Calculated properties

## ordered In₀.₇₅Al₀.₂₅As (P-43m, #215), point defect Clᵢ
r²SCAN+rVV10, against HSE06's band edges results
donor level below the CBM: 0.26 eV
acceptor level above the VBM: 0.77 eV
depth ΔE of the deepest defect level from the closer of E_c and E_v: 0.26 eV

## Cd3SiO5 (P4/nmm), (100) surface
r²SCAN+rVV10 results
surface energy γ: 1.26 J m⁻²

## α-cobalt pyrophosphate
r²SCAN+U results
G: 56 GPa
modulus of elasticity: 146 GPa

## orthorhombic strontium uranate
r²SCAN results
elongation of the Wulff shape: 1.194
flatness of the Wulff polyhedron: 1.04
area fraction of the dominant facet family in the Wulff shape: 42 %
Wulff-averaged surface energy: 0.86 J m⁻²
formation energy of a 5 nm nanoparticle: -3.326 eV per atom
ECS sphericity: 0.92

## Cs3VSe4 (I-43m)
r²SCAN results
total magnetic moment per atom: 0.00 μB per atom

## Co₄Ir₃ (R-3m, #166)
r²SCAN results
bulk elastic modulus: 258 GPa

## ω-zirconium(30-31) slab (P6/mmm, #191)
r²SCAN results
workfunction: 3.24 eV
experimental value: Zr (α, P63/mmc): work function 4.05 eV

## Sr3AlO (Pm-3m)
r²SCAN results
maximum on-site magnetic moment: 0.29 μ_B
saturation magnetic polarisation J_s: 0.00 T
modulus of the electron spin polarization P(E_F): 0.00 %
energy gain of the FM state over the most stable alternative spin configuration: -11 meV per magnetic atom

## LaAg₃Au (P2₁/m, #11)
r²SCAN results
G: 17 GPa
modulus of elasticity: 47 GPa

## BaLaGaO₄(0 1 1) slab (P2₁2₁2₁, #19)
band alignment in G0W0 (on r²SCAN's bands) results
remark: about 0.7 eV more on a face of like energy
ionisation potential of the most stable crystal face from one-shot GW: 6.58 eV
EA (G0W0): 0.09 eV

## Zr₅Ge₃(10-10) slab (P6₃/mcm, #193)
the study of adsorption in HSE06+D4 (starting from r²SCAN's structures) results
HSE06+D4 adsorption energy of oxygen: -3.688 eV

## lithium tantalate (LiTaO₃) (Pnma, #62)
r²SCANh results
calculated direct band gap: 4.07 eV
calculated fundamental gap including spin–orbit effects: 4.07 eV
crystal density: 7.79 g/cc
energy relative to the most stable decomposition products: 113 meV per atom
experimental value: LiTaO3 (R3c): smallest direct gap 4.9 eV (298 K), band gap 4.8 eV; LiTaO3 (trigonal, R3c): density 7.45 g/cm³ (single crystal, 298 K)

## UMoC₂ (Pnma, #62)
r²SCAN results
V/N: 12.7 Å3/atom
experimental value: volume 12.54 Å³/atom (diffraction)

## antiperovskite Ni₃ZnN
r²SCAN results
bulk elastic modulus: 216 GPa

## Tl2CdBr2Cl2 (Ama2), (120) surface
r²SCAN+rVV10 results
surface energy γ: 0.28 J m⁻²

## ordered Sn₀.₅Ge₀.₅S₂ (I-4, #82)
HSE results
calculated band gap E_g: 3.23 eV

## Lu₃Tl(10-10) slab (P6₃/mmc, #194)
r²SCAN results
surface energy γ: 0.98 J m⁻²

## rock-salt cadmium oxide
r²SCAN results
V/N: 13.0 Å3/atom
experimental value: volume 12.94 Å³/atom (diffraction)

## MnAu₃In₂₀Se₃₂ (Fmm2, #42)
r²SCAN+rVV10 results
remark: the magnetic order is undecided
total magnetic moment per atom: 0.09 μB per atom

## Sc₂S (R-3m, #166)
r²SCAN+rVV10 results
ΔH_f: -1.39 eV per atom

## BiRhTe (P213), neutral Te vacancy
r²SCAN+rVV10 results
total magnetic moment change ΔM upon vacancy formation: 0.00 μ_B

## orthorhombic terbium cobaltite
r²SCANh results
V/N: 10.2 Å3/atom
experimental value: volume 10.42 Å³/atom (diffraction)

## Cu2ZnSiSe2S2 (Pc)
HSE results
total magnetic moment per atom: 0.00 μB per atom

## ScRhZn (Cmcm), (021) surface
r²SCAN results
workfunction: 3.43 eV